Simulation summary

formula  space group  case  theory  result  lab value
C7H10O5  P21  at a pressure of 2 GPa  r2SCAN+D3(BJ)  average volume per atom 7.8 Å3/atom  C7H10O5 (P21) at ambient pressure: volume = 8.64 Å³/atom (293 K, diffraction)
InGaPAs  Pm  -  DFT (PBEsol)  E_form -0.25 eV per atom  -